Relaxed structures from a DFT study of Bi on Mg's site in MgAl2O4 (Fd-3m)

They can include metastable forms and reference structures, such as a clean host or a free molecule. Learned potentials proposed many of the starting structures, and made any amorphous part.

A periodic cell (Al24BiMg11O48, charge +3), relaxed in r2SCAN with forces of up to 0.17 eV/Å left:
84
Lattice="-8.0847 -4.0424 4.0424 -4.0424 4.0424 8.0847 -4.0424 8.0847 -4.0424" pbc="T T T"
Al -4.048 5.955 -2.012
O -5.937 6.18 -1.919
O -9.967 3.896 -0.135
O -4.137 6.186 -0.13
O -5.94 7.976 -0.126
Al -2.127 2.025 -0.012
Al -7.98 4.033 -0.011
Al -6.047 6.067 -0.009
O -3.957 1.899 0.116
O -6.142 4.163 0.105
O -7.989 5.949 0.111
Mg -7.067 1.009 1.01
Bi -11.117 5.066 1.005
Mg -7.074 9.096 1.002
O -3.95 0.116 1.9
O -10.223 1.916 1.901
O -2.103 1.894 1.893
O -7.991 4.172 1.892
O -6.138 5.954 1.893
Al -2.117 -0.01 2.023
Al -4.058 2.026 2.024
Al -6.039 4.035 2.022
Al -7.975 6.074 2.025
O -8.194 -0.123 2.134
O -5.963 2.135 2.131
O -4.142 3.921 2.119
O -8.199 7.966 2.128
O -12.257 3.897 2.155
O -9.955 6.207 2.166
Mg -5.047 -0.991 3.008
Mg -9.078 3.03 3.045
Mg -5.037 7.059 3.028
O -8.235 -1.877 3.889
O -9.988 -0.122 3.929
O -4.151 2.128 3.929
O -5.945 3.945 3.922
O -8.205 6.162 3.918
O -9.995 7.966 3.923
Al -8.095 0.105 4.028
Al -6.055 2.042 4.029
Al -4.046 4.034 4.019
Al -8.085 8.065 4.037
Al -12.134 4.034 4.142
O -10.23 4.172 4.133
O -12.01 5.949 4.133
Al -10.097 6.074 4.148
O -6.187 0.086 4.162
O -7.965 1.937 4.157
O -6.174 8.153 4.153
O -7.962 9.999 4.16
Mg -11.121 9.096 5.049
Mg -11.113 1.009 5.056
Mg -7.072 5.038 5.051
O -7.96 0.085 5.935
O -6.182 1.936 5.94
O -7.97 8.153 5.948
O -12.018 4.163 5.98
O -3.918 4.16 5.973
O -10.23 5.954 5.984
Al -6.054 0.105 6.068
Al -8.093 2.041 6.067
Al -10.1 4.035 6.084
Al -12.131 6.066 6.075
Al -6.058 8.063 6.065
O -9.991 2.135 6.159
O -8.2 3.944 6.177
O -14.041 6.18 6.185
O -5.94 6.159 6.182
O -12.248 7.976 6.183
Mg -9.115 -0.991 7.076
Mg -5.067 3.021 7.055
Mg -9.094 7.059 7.085
O -8.193 2.127 7.972
O -10.004 3.921 7.981
O -12.252 6.186 7.986
Al -10.098 2.026 8.064
Al -8.104 4.032 8.076
Al -14.135 5.954 8.075
O -10.222 0.117 8.172
O -12.006 1.899 8.165
O -6.149 4.16 8.204
Al -10.099 -0.01 10.005
O -10.229 1.894 10.02
Al -12.134 2.025 9.996

A periodic cell (Al24BiMg11O48, charge +1), relaxed in r2SCAN:
84
Lattice="-8.0847 -4.0424 4.0424 -4.0424 4.0424 8.0847 -4.0424 8.0847 -4.0424" pbc="T T T"
Al -4.066 6.005 -1.989
O -5.986 6.15 -1.885
O -9.88 3.831 -0.229
O -4.166 6.15 -0.075
O -5.983 7.957 -0.076
Al -2.085 2.051 -0.024
Al -8.011 4.016 -0.024
Al -6.068 6.057 0.014
O -3.947 1.912 0.115
O -6.154 4.147 0.123
O -7.991 5.941 0.128
Mg -7.044 1.013 1.002
Bi -11.106 5.052 1.017
Mg -7.076 9.108 1.006
O -3.949 0.118 1.909
O -10.225 1.941 1.898
O -2.118 1.905 1.905
O -7.983 4.16 1.908
O -6.155 5.947 1.923
Al -10.103 0.016 2.02
Al -4.044 2.029 2.027
Al -6.057 4.036 2.032
O -8.2 -0.071 2.104
Al -2.091 -0.023 2.051
O -5.952 2.132 2.139
O -4.149 3.925 2.137
Al -8.012 6.09 2.054
O -12.352 3.829 2.243
O -9.877 6.291 2.242
O -8.159 8.011 2.154
Mg -5.045 -1.006 3.03
Mg -9.083 3.026 3.039
Mg -5.048 7.08 3.035
O -8.294 -1.8 3.828
O -10.018 -0.072 3.923
O -4.149 2.135 3.934
O -5.946 3.934 3.936
Al -8.101 0.072 4.02
Al -6.052 2.028 4.04
Al -4.043 4.042 4.038
O -8.159 6.192 3.964
O -9.97 8.01 3.963
Al -12.147 4.016 4.112
O -10.215 4.16 4.139
O -11.995 5.941 4.13
Al -10.069 6.09 4.111
Al -8.071 8.1 4.052
O -6.173 0.103 4.164
O -7.962 1.931 4.161
O -6.166 8.194 4.155
O -7.956 10.025 4.167
Mg -11.117 9.108 5.046
Mg -11.12 1.013 5.078
Mg -7.066 5.042 5.056
O -7.957 0.102 5.948
O -6.169 1.933 5.953
O -12 4.147 5.968
O -3.915 4.165 5.962
O -10.2 5.947 5.968
O -7.968 8.193 5.957
Al -6.03 0.073 6.092
Al -8.082 2.028 6.07
Al -10.091 4.035 6.065
Al -12.109 6.057 6.055
O -14.008 6.151 6.136
O -5.973 6.192 6.149
O -12.199 7.957 6.14
O -9.983 2.132 6.17
O -8.186 3.935 6.176
Mg -9.093 -1.005 7.077
Mg -5.051 3.038 7.072
Mg -9.088 7.079 7.075
O -8.188 2.134 7.973
O -9.985 3.925 7.973
O -12.199 6.15 7.957
Al -10.095 2.029 8.077
Al -8.084 4.042 8.08
Al -14.112 6.007 8.057
O -10.213 0.117 8.173
O -12.008 1.913 8.175
O -6.161 4.165 8.207
Al -10.072 -0.021 10.032
O -10.218 1.906 10.004
Al -12.145 2.052 10.037

A periodic cell (Al24BiMg11O48, charge -1), relaxed in r2SCAN with forces of up to 0.25 eV/Å left:
84
Lattice="-8.0847 -4.0424 4.0424 -4.0424 4.0424 8.0847 -4.0424 8.0847 -4.0424" pbc="T T T"
Al -4.079 5.992 -1.977
O -6.028 6.115 -1.864
O -4.379 7.815 -1.741
Al -2.022 2.05 -0.011
Al -8.003 3.993 -0.034
Al -6.083 6.052 0.019
O -4.18 6.124 -0.049
O -6.027 7.934 -0.042
O -3.938 1.911 0.124
O -6.139 4.146 0.106
O -8.004 5.922 0.14
Mg -7.037 1.025 1.015
Mg -7.091 9.12 0.994
Bi -10.872 4.786 1.249
O -3.974 0.099 1.936
O -10.229 1.829 1.893
O -2.154 1.901 1.929
O -7.868 4.145 1.91
O -6.151 5.961 1.922
Al -4.04 2.027 2.03
Al -6.031 4.049 2.024
O -8.211 -0.052 2.053
Al -2.109 -0.031 2.064
O -5.929 2.144 2.129
O -4.14 3.94 2.138
Al -8.029 6.097 2.056
O -8.144 8.052 2.16
O -9.868 6.422 2.255
Mg -9.187 3.122 2.936
Mg -5.046 7.072 3.046
Mg -5.102 -1.032 3.076
O -8.341 -1.715 3.782
O -10.07 -0.052 3.912
O -4.155 2.15 3.928
O -5.932 3.949 3.931
Al -8.119 0.057 4.003
Al -6.076 2.056 4.03
Al -4.03 4.048 4.04
O -8.162 6.191 3.96
O -9.963 8.052 3.979
Al -8.08 8.114 4.043
O -7.997 1.972 4.127
Al -12.156 3.993 4.118
O -11.983 5.923 4.118
Al -10.067 6.097 4.093
O -6.183 8.178 4.126
O -6.175 0.172 4.153
O -7.951 10.033 4.171
O -10.212 4.145 4.254
Mg -7.082 5.028 5.041
Mg -11.129 9.12 5.032
Mg -11.108 1.025 5.086
O -7.969 0.172 5.947
O -3.901 4.153 5.926
O -7.996 8.178 5.94
O -6.165 1.983 5.958
Al -8.093 2.056 6.048
O -12.016 4.146 5.983
O -10.2 5.961 5.971
Al -12.103 6.051 6.039
Al -6.039 0.113 6.083
Al -10.099 4.049 6.091
O -13.986 6.115 6.094
O -6.005 6.182 6.118
O -12.164 7.933 6.095
Al -6.07 8.07 6.053
O -9.994 2.144 6.194
O -8.192 3.949 6.191
Mg -9.047 -1.032 7.02
Mg -5.016 3.099 7.106
Mg -9.076 7.072 7.076
O -13.862 7.814 7.743
O -12.171 6.124 7.942
O -8.195 2.15 7.968
O -9.985 3.94 7.983
Al -14.099 5.992 8.043
O -10.187 0.099 8.148
Al -10.093 2.027 8.082
Al -8.083 4.048 8.093
O -11.999 1.911 8.185
O -6.197 4.153 8.221
Al -10.058 -0.031 10.013
O -10.194 1.9 9.969
Al -12.134 2.049 10.1

A periodic cell (Al24BiMg11O48, atomic moments summing to 0.8 μB), relaxed in r2SCAN with forces of up to 0.36 eV/Å left:
84
Lattice="-8.0847 -4.0424 4.0424 -4.0424 4.0424 8.0847 -4.0424 8.0847 -4.0424" pbc="T T T"
Al -4.081 5.996 -1.981
O -6.016 6.125 -1.871
O -4.351 7.839 -1.767
O -4.176 6.135 -0.063
O -6.016 7.94 -0.054
Al -2.039 2.044 -0.01
Al -8.007 4.005 -0.041
Al -6.081 6.052 0.017
O -3.938 1.914 0.117
O -6.152 4.146 0.114
O -8.005 5.933 0.132
Mg -7.045 1.015 1.01
Mg -7.09 9.119 0.994
Bi -10.936 4.848 1.187
O -3.969 0.11 1.92
O -10.225 1.891 1.897
O -2.143 1.901 1.921
O -7.938 4.159 1.904
O -6.156 5.954 1.922
Al -10.102 0.002 2.021
Al -4.046 2.032 2.024
Al -6.053 4.044 2.027
O -8.2 -0.069 2.091
Al -2.111 -0.03 2.06
O -5.947 2.142 2.131
O -4.151 3.937 2.135
Al -8.017 6.105 2.056
O -8.145 8.04 2.163
O -9.869 6.385 2.253
Mg -5.078 -1.016 3.05
Mg -9.127 3.067 2.995
Mg -5.045 7.075 3.039
O -8.292 -1.78 3.831
O -10.031 -0.069 3.923
O -4.158 2.147 3.926
O -5.945 3.945 3.93
Al -8.1 0.05 4.022
Al -6.068 2.044 4.034
Al -4.041 4.05 4.036
O -8.159 6.196 3.964
O -9.96 8.04 3.977
O -7.981 1.949 4.141
Al -12.163 4.005 4.115
O -11.99 5.933 4.117
Al -10.067 6.105 4.105
Al -8.07 8.11 4.052
O -6.168 8.186 4.146
O -6.168 0.144 4.163
O -10.218 4.159 4.184
O -7.952 10.034 4.171
Mg -11.129 9.119 5.033
Mg -11.113 1.015 5.078
Mg -7.069 5.043 5.053
O -3.907 4.154 5.939
O -7.96 0.144 5.954
O -6.167 1.966 5.955
O -12.008 4.146 5.97
O -10.2 5.954 5.966
Al -12.105 6.052 6.042
O -7.977 8.186 5.954
Al -6.031 0.106 6.091
Al -8.088 2.044 6.054
Al -10.096 4.044 6.07
O -13.993 6.125 6.107
O -5.978 6.185 6.145
O -12.177 7.94 6.107
O -9.992 2.142 6.175
O -8.192 3.944 6.177
Mg -9.073 -1.016 7.044
Mg -5.035 3.069 7.087
Mg -9.083 7.075 7.077
O -13.889 7.839 7.771
O -12.186 6.135 7.947
O -8.196 2.147 7.964
O -9.988 3.937 7.972
Al -14.104 5.996 8.042
Al -10.098 2.032 8.076
Al -8.087 4.05 8.081
O -10.202 0.11 8.153
O -12.005 1.914 8.184
O -6.184 4.154 8.215
Al -10.063 -0.03 10.011
O -10.202 1.9 9.98
Al -12.132 2.044 10.083

A periodic cell (Al24BiMg11O48, charge +2, atomic moments summing to 0.9 μB), relaxed in r2SCAN with forces of up to 0.15 eV/Å left:
84
Lattice="-8.0847 -4.0424 4.0424 -4.0424 4.0424 8.0847 -4.0424 8.0847 -4.0424" pbc="T T T"
Al -4.059 5.98 -2.005
O -5.963 6.165 -1.904
O -9.92 3.856 -0.191
O -4.155 6.167 -0.107
O -5.963 7.964 -0.105
Al -2.109 2.036 -0.02
Al -7.999 4.023 -0.019
Al -6.06 6.059 0
O -3.956 1.903 0.113
O -6.15 4.153 0.112
O -7.995 5.942 0.118
Mg -7.06 1.008 1.003
Bi -11.114 5.058 1.009
Mg -7.076 9.098 1.003
O -3.953 0.117 1.9
O -10.225 1.933 1.897
O -2.113 1.899 1.897
O -7.991 4.163 1.898
O -6.147 5.946 1.906
Al -2.105 -0.016 2.034
Al -4.053 2.025 2.023
Al -6.052 4.032 2.026
Al -7.996 6.078 2.038
O -8.201 -0.1 2.118
O -5.96 2.129 2.133
O -4.149 3.922 2.126
O -8.183 7.984 2.139
O -12.313 3.856 2.202
O -9.912 6.249 2.211
Mg -5.047 -1 3.016
Mg -9.081 3.024 3.042
Mg -5.044 7.067 3.029
O -8.274 -1.836 3.848
O -10.004 -0.1 3.921
O -4.151 2.127 3.93
O -5.949 3.935 3.928
O -8.184 6.176 3.939
O -9.984 7.983 3.94
Al -8.1 0.084 4.023
Al -6.056 2.029 4.033
Al -4.048 4.035 4.027
Al -8.081 8.082 4.042
Al -12.141 4.023 4.123
O -10.225 4.163 4.131
O -12.005 5.942 4.127
Al -10.085 6.078 4.127
O -6.182 0.087 4.162
O -7.964 1.93 4.159
O -6.173 8.171 4.151
O -7.963 10.016 4.159
Mg -11.119 9.098 5.046
Mg -11.12 1.008 5.062
Mg -7.071 5.04 5.051
O -7.96 0.088 5.94
O -6.179 1.929 5.944
O -12.01 4.153 5.973
O -3.92 4.161 5.966
O -10.217 5.946 5.976
O -7.972 8.171 5.95
Al -6.045 0.083 6.078
Al -8.089 2.029 6.066
Al -10.097 4.032 6.071
Al -12.122 6.059 6.063
Al -6.062 8.083 6.06
O -9.99 2.129 6.162
O -8.194 3.935 6.173
O -14.026 6.165 6.159
O -5.959 6.178 6.163
O -12.227 7.964 6.16
Mg -9.107 -1 7.075
Mg -5.064 3.027 7.059
Mg -9.093 7.067 7.078
O -8.192 2.127 7.971
O -9.997 3.922 7.974
O -12.229 6.167 7.968
Al -10.099 2.025 8.069
Al -8.095 4.035 8.075
Al -14.127 5.981 8.064
O -10.222 0.116 8.17
O -12.01 1.903 8.166
O -6.157 4.161 8.202
Al -10.088 -0.016 10.017
O -10.226 1.899 10.01
Al -12.142 2.036 10.014

A periodic cell (Al52BiMg25O104, charge +3), relaxed in r2SCAN:
182
Lattice="12.1271 4.0424 0 4.0424 0 12.1271 0 -12.1271 4.0424" pbc="T T T"
Mg 9.095 1.001 1.004
O 1.899 -2.112 1.896
O 10.006 -2.146 1.918
O 4.133 0.119 1.898
O 12.243 0.077 1.905
Al 2.035 -4.071 2.028
Al 8.09 -2.028 2.027
Al 6.099 -0.017 2.032
Al 12.118 1.908 2.031
O 3.927 -4.153 2.13
O 6.174 -1.911 2.129
O 7.992 -0.115 2.134
O 10.231 2.144 2.123
Mg 7.052 -5.046 3.024
Mg 11.101 -1.013 3.033
Mg 3.058 -1.039 3.057
O 6.16 -8.205 3.934
O 3.926 -5.956 3.934
O 11.982 -5.918 3.895
O 10.23 -4.167 3.941
O 2.13 -4.141 3.925
O 7.979 -1.912 3.933
O 6.176 -0.108 3.926
O 12.026 2.143 3.919
Al 8.058 -8.092 4.031
Al 9.994 -6.053 4.033
Al 2.034 -6.039 4.037
Al 4.052 -4.042 4.048
Al 12.117 -3.934 4.034
Al 6.071 -2.027 4.047
Al 8.092 -0.003 4.042
O 1.897 0.121 4.13
O 10.008 0.119 4.149
O 8.208 1.916 4.144
Al 10.1 2.012 4.053
O 4.13 -10.234 4.165
O 1.9 -8.001 4.169
O 10.021 -7.962 4.165
O 8.163 -6.177 4.157
O 5.954 -3.934 4.156
O 4.162 -2.138 4.158
O 12.243 -2.103 4.16
Mg 5.056 -7.066 5.05
Bi 1.011 -11.12 5.052
Mg 9.087 -3.028 5.058
Mg 5.061 1.002 5.054
Mg 13.143 1.007 5.064
O 5.985 -10.225 5.949
O 8.165 -7.97 5.949
O 10.019 -6.185 5.943
O 12.249 -3.956 5.944
O 8.204 0.117 5.944
O 10.004 1.92 5.948
O 1.907 -6.143 5.953
O 4.151 -3.932 5.955
O 5.957 -2.132 5.953
Al 4.154 -10.1 6.074
Al 9.996 -8.095 6.074
Al 2.031 -7.974 6.077
Al 8.053 -6.05 6.078
Al 6.06 -4.039 6.066
Al 4.049 -2.03 6.063
Al 12.114 -1.991 6.079
Al 10.107 0.005 6.067
Al 8.09 2.024 6.058
Al 14.154 4.028 6.091
O 2.169 -9.962 6.211
O 3.919 -8.211 6.166
O 11.981 -8.233 6.211
O 6.164 -5.952 6.177
O 7.979 -4.156 6.176
O 2.13 -1.905 6.174
O 10.218 -1.915 6.171
O 3.924 -0.111 6.163
O 12.014 -0.101 6.177
Mg 7.09 -1.016 7.047
Mg 7.075 -9.098 7.091
Mg 3.039 -5.032 7.084
Mg 11.084 -5.022 7.108
O 3.918 -10.006 7.961
O 2.122 -8.211 7.962
O 10.229 -8.188 7.961
O 7.977 -5.958 7.973
O 6.173 -4.154 7.977
O 3.935 -1.907 7.976
O 12.015 -1.916 7.973
O 10.214 -0.111 7.975
Al 4.05 -8.077 8.091
Al 6.057 -6.063 8.084
Al 8.074 -4.039 8.092
Al 10.1 -2.013 8.09
Al 4.037 -0.015 8.059
Al 12.126 0.003 8.091
Al 14.144 2.011 8.088
Al 2.03 -10.097 8.196
Al 12.115 -8.097 8.198
O 5.944 -7.981 8.184
O 4.141 -6.182 8.188
O 12.247 -6.187 8.175
O 9.98 -3.918 8.211
O 8.185 -2.121 8.203
O 5.954 0.112 8.16
O 14.036 0.108 8.196
O 12.237 1.911 8.198
Mg 9.09 -7.071 9.105
Mg 5.05 -3.04 9.087
Mg 13.133 -3.024 9.101
Mg 9.104 1.013 9.089
O 4.146 -7.986 9.984
O 12.239 -7.973 10.029
O 5.945 -6.185 9.988
O 14.032 -6.181 10.027
O 8.183 -3.926 10.007
O 9.989 -2.123 10.008
Al 6.078 -0.013 9.992
O 4.169 0.12 10.019
O 12.238 0.105 9.998
O 14.034 1.899 9.992
Al 6.064 -8.087 10.099
Al 4.037 -6.071 10.101
Al 12.112 -6.052 10.138
Al 10.101 -4.038 10.117
Al 8.094 -2.031 10.098
Al 14.145 -0.009 10.103
Al 12.129 2.014 10.1
O 6.177 -9.996 10.2
O 7.974 -8.197 10.213
O 10.218 -5.953 10.213
O 3.936 -4.154 10.218
O 12.021 -4.156 10.214
O 6.166 -1.899 10.229
O 14.258 -1.917 10.217
O 7.963 -0.104 10.23
O 10.216 2.127 10.222
Mg 3.032 -9.081 11.116
Mg 11.108 -9.105 11.14
Mg 7.078 -5.082 11.102
Mg 11.144 -1.028 11.114
Mg 15.135 3.003 11.091
O 7.973 -10.001 12.017
O 6.169 -8.204 12.015
O 14.267 -8.196 12.031
O 3.931 -5.972 12.014
O 12.014 -5.952 12.028
O 10.216 -4.153 12.018
O 7.962 -1.901 12.025
O 6.211 -0.15 11.981
O 14.265 -0.114 12.022
O 12.029 2.138 12.018
Al 6.079 -10.097 12.092
Al 8.089 -8.083 12.12
Al 10.101 -6.064 12.132
Al 4.032 -4.079 12.112
Al 12.124 -4.045 12.134
Al 6.076 -2.137 12.114
Al 14.15 -2.03 12.127
Al 8.199 -0.016 12.116
Al 10.132 2.025 12.115
O 4.16 -10.223 12.206
O 9.996 -7.974 12.238
O 8.193 -6.176 12.235
O 5.951 -3.969 12.239
O 14.043 -3.945 12.248
O 4.166 -2.115 12.249
O 12.247 -2.142 12.247
O 10.032 0.109 12.241
Mg 5.061 -7.075 13.13
Mg 13.128 -7.08 13.136
Mg 9.102 -3.042 13.143
Al 4.034 -10.098 14.037
O 8.199 -7.972 14.029
O 9.994 -6.175 14.04
O 12.243 -3.942 14.05
O 5.943 -10.231 14.059
Al 10.104 -8.083 14.14
Al 8.092 -6.067 14.143
Al 14.139 -4.038 14.141
O 3.942 -8.212 14.273
O 12.018 -8.195 14.267
O 6.173 -5.968 14.267
O 14.273 -5.964 14.273
Mg 7.101 -9.072 15.133

A periodic cell (Al52BiMg25O104, charge +1), relaxed in r2SCAN:
182
Lattice="12.1271 4.0424 0 4.0424 0 12.1271 0 -12.1271 4.0424" pbc="T T T"
Mg 9.071 0.997 1.005
O 1.902 -2.117 1.902
O 9.98 -2.114 1.901
O 4.137 0.123 1.899
O 12.237 0.092 1.91
Al 2.028 -4.047 2.026
Al 8.072 -2.014 2.015
Al 6.065 -0.004 2.028
O 3.932 -4.148 2.131
O 6.16 -1.906 2.13
O 7.963 -0.11 2.136
Al 12.095 1.948 2.052
O 10.177 2.095 2.15
Mg 7.067 -5.041 3.021
Mg 3.047 -1.023 3.045
Mg 11.095 -1.008 3.031
O 11.905 -5.841 3.819
O 6.169 -8.195 3.927
O 3.932 -5.953 3.93
O 2.133 -4.147 3.928
O 10.179 -4.115 3.911
O 7.96 -1.908 3.929
O 6.159 -0.11 3.932
Al 8.076 -8.089 4.032
Al 2.029 -6.054 4.034
Al 10.031 -6.032 4.009
Al 4.046 -4.043 4.045
Al 12.097 -3.966 4.009
Al 6.06 -2.022 4.043
Al 8.072 -0.004 4.049
O 11.996 2.096 3.968
O 8.172 -6.174 4.149
O 1.904 0.12 4.14
Al 10.082 2.001 4.064
O 4.139 -10.221 4.159
O 1.904 -7.983 4.158
O 10.006 -7.965 4.158
O 5.952 -3.933 4.151
O 4.153 -2.137 4.158
O 12.239 -2.108 4.15
O 9.981 0.099 4.162
O 8.178 1.903 4.167
Mg 5.071 -7.054 5.045
Bi 1.009 -11.113 5.053
Mg 9.077 -3.013 5.055
Mg 5.068 1.009 5.074
Mg 13.143 0.994 5.069
O 8.172 -7.974 5.949
O 1.912 -6.15 5.95
O 10.007 -6.183 5.94
O 12.248 -3.943 5.941
O 5.972 -10.213 5.951
O 4.153 -3.933 5.955
O 5.952 -2.133 5.954
O 8.186 0.105 5.96
O 9.984 1.902 5.969
Al 4.115 -10.071 6.093
Al 10.03 -8.115 6.092
Al 2.053 -8.008 6.092
Al 8.077 -6.056 6.066
Al 6.066 -4.042 6.062
Al 4.044 -2.026 6.065
Al 12.122 -2.012 6.068
Al 2.026 -0.007 6.069
Al 10.099 -0.006 6.068
O 3.969 -8.154 6.192
O 6.178 -5.947 6.175
O 7.98 -4.154 6.167
O 2.131 -1.909 6.17
O 10.219 -1.917 6.17
O 3.929 -0.113 6.17
O 12.014 -0.113 6.176
O 2.244 -9.88 6.284
O 11.902 -8.307 6.285
Mg 7.072 -9.093 7.093
Mg 3.04 -5.045 7.083
Mg 11.106 -5.042 7.082
Mg 7.078 -1.023 7.07
O 3.969 -9.974 8.01
O 2.151 -8.156 8.01
O 10.177 -8.214 8.01
O 7.982 -5.953 7.969
O 6.182 -4.152 7.968
O 3.93 -1.909 7.975
O 12.021 -1.915 7.97
O 10.22 -0.117 7.971
Al 4.063 -8.059 8.106
Al 6.071 -6.055 8.089
Al 8.09 -4.044 8.077
Al 10.111 -2.025 8.079
Al 4.035 -0.006 8.076
Al 12.127 0 8.081
Al 14.144 2.02 8.08
Al 2.052 -10.074 8.157
Al 12.095 -8.115 8.158
O 5.966 -7.961 8.208
O 4.163 -6.155 8.205
O 12.247 -6.184 8.18
O 9.998 -3.933 8.191
O 8.204 -2.139 8.181
O 5.95 0.112 8.174
O 14.038 0.114 8.191
O 12.234 1.912 8.19
Mg 9.077 -7.068 9.112
Mg 5.05 -3.046 9.075
Mg 13.133 -3.011 9.111
Mg 9.112 1.015 9.077
O 4.16 -7.957 10.01
O 12.238 -7.975 10.015
O 5.96 -6.163 10.003
O 14.038 -6.175 10.015
O 8.203 -3.943 9.984
O 10.008 -2.139 9.985
Al 6.092 -0.029 10.031
O 4.159 0.119 10.005
O 12.235 0.113 9.99
O 14.031 1.912 9.987
Al 8.078 -10.108 10.117
Al 6.068 -8.074 10.117
Al 12.12 -6.057 10.111
Al 4.046 -6.049 10.11
Al 10.109 -4.046 10.099
Al 8.104 -2.04 10.084
Al 14.145 0.006 10.101
Al 12.123 2.021 10.098
O 6.174 -9.988 10.226
O 7.972 -8.194 10.228
O 10.219 -5.956 10.209
O 12.019 -4.155 10.206
O 3.932 -4.137 10.217
O 6.192 -1.944 10.179
O 14.259 -1.895 10.216
O 8.009 -0.127 10.179
O 10.213 2.135 10.213
Mg 3.03 -9.073 11.116
Mg 11.105 -9.102 11.121
Mg 7.087 -5.053 11.111
Mg 11.118 -1.012 11.101
Mg 15.144 3.018 11.101
O 6.284 -0.219 11.903
O 7.971 -9.993 12.028
O 6.174 -8.191 12.028
O 14.259 -8.196 12.018
O 3.926 -5.94 12.014
O 12.013 -5.948 12.01
O 10.217 -4.156 12.007
O 8.009 -1.944 11.997
O 14.255 -0.095 12.014
O 12.018 2.136 12.011
Al 6.069 -10.095 12.123
Al 8.087 -8.08 12.129
Al 10.107 -6.062 12.123
Al 4.033 -4.043 12.12
Al 12.121 -4.035 12.117
Al 6.093 -2.093 12.096
Al 14.14 -2.007 12.12
Al 8.157 -0.027 12.094
O 4.151 -10.215 12.216
O 9.998 -7.972 12.237
O 8.198 -6.169 12.236
O 5.953 -3.949 12.239
O 14.027 -3.916 12.223
O 4.161 -2.115 12.247
O 12.228 -2.122 12.229
O 10.014 0.115 12.236
Mg 13.12 -7.078 13.118
Mg 5.056 -7.049 13.121
Mg 9.111 -3.048 13.139
O 8.2 -7.965 14.035
O 9.998 -6.169 14.036
O 12.22 -3.919 14.025
O 5.941 -10.224 14.051
Al 4.01 -10.074 14.073
Al 10.107 -8.079 14.143
Al 8.09 -6.058 14.144
Al 14.125 -4.018 14.126
O 3.912 -8.156 14.22
O 14.221 -5.932 14.22
O 12.018 -8.193 14.257
O 6.177 -5.953 14.259
Mg 7.087 -9.079 15.141
Al 10.112 -10.098 16.16
